Compound	Symmetry	System	measured	Method	Remark	Result
tetragonal Ag2Ta3	I4/mmm, no. 139	-	-	HSE	-	calculated bandgap 0.00 eV
monoclinic Co4NiV3Si4	Pm, no. 6	-	-	WC	doubtful	DOS near E_F (about ±0.4 eV) 0.924 states/eV per atom; spin polarisation of the electronic states near the Fermi level 6.02 %; largest atomic spin magnetic moment 0.968 μ_B
CuCl2	-	sheet	-	LDA	-	net magnetic moment μ 0.00 μB per atom
SC16 GaAs	-	-	GaAs (F-43m): volume = 22.59 Å³/atom (diffraction)	PBEsol+D3	-	average volume per atom 20.7 A^3/atom